DFT results

As3 La1 Zn3 [Pnma, no. 62] by r2SCAN+rVV10 (remark: another defect is cheaper) => ΔE for the lowest-energy site swap of two unlike atoms 2.57 eV
As2 Ba1 Mo1 O8 [C2/m, no. 12] by r2SCAN+U => net magnetic moment μ 0.00 μB per atom
Ir1 Li1 O6 Sm2 [P21/c, no. 14] by DFT-r2SCAN => V/N 11.7 A^3/atom; vs experimental value: volume = 11.79 Å³/atom (diffraction)
In2 S8 Zn5 [C2, no. 5] by DFT-r2SCAN => V/N 21.7 A^3/atom